Calculated properties

* Mg10Sb2Te7 (space group R-3m): HSE06 calculated bandgap energy 0.9 eV
* SnAl6Pb2Si6O24 (space group P-3): HSE06 calculated bandgap energy 5.1 eV
* spinel Cr2ZnS4 (space group Fd-3m): r2SCAN max. atomic moment 2.77 μ_B, saturation magnetization 0.56 T, lowest energy among non-FM spin configurations, referenced to FM 1 meV per magnetic atom [observed: saturation moment per atom = 0.8571 μB (single crystal, in a saturating field, 1.5 K, pulsed-field magnetisation)]
* intermetallic ScNiAl (space group Pnma), (210) facet, spin-restricted: r2SCAN electron work function 3.9 eV
* C3S2 (space group Cmce), (113) facet: r2SCAN+rVV10 surface energy σ 0.1 J/m²
* intermetallic FeNiIn (space group F-43m): r2SCAN heat of formation 0.2 eV atom⁻¹
* intermetallic Ru2VIn (space group Fm-3m): r2SCAN+rVV10 heat of formation -0.2 eV atom⁻¹
* antiperovskite InCo3N, (100) facet: RPBE DFT-RPBE adsorption energy E_ads of O 0.94 eV, RPBE-calculated adsorption energy E_ads for CO -1.60 eV, O adsorption energy minus CO adsorption energy (RPBE) 2.54 eV
* Sr3AsCl3 (space group Pm-3m): r2SCAN+rVV10 mean atomic volume 32 Å³/atom
* LaO (lanthanum oxide) (space group P-3m1), (01-11) facet: r2SCAN+rVV10 electron work function 2.6 eV
* Mg5Zn2O7 (space group C2/m): r2SCAN mean atomic volume 9 Å³/atom
* Ti(CN2)2 (space group Pbcn): r2SCAN+rVV10 total magnetic moment per atom 0.0 μ_B/atom
* KHf2Ti2N5 (potassium hafnium titanium nitride) (space group C2/m), (001) facet: PBEsol surface energy σ 0.3 J/m²
* CsTaF6 (cesium tantalum fluoride) (space group R-3m): r2SCAN heat of formation -3.5 eV atom⁻¹
* BeAg2SiO4 (space group Pca21): r2SCAN mass density 5.92 g/cm^3, decomposition energy ΔEd (compound minus competing phases) 26 meV atom⁻¹, cohesive energy per atom 5.11 eV atom⁻¹
* intermetallic TiPd2Be (space group Fm-3m): r2SCAN modulus of rigidity 21 GPa, Young modulus 60 GPa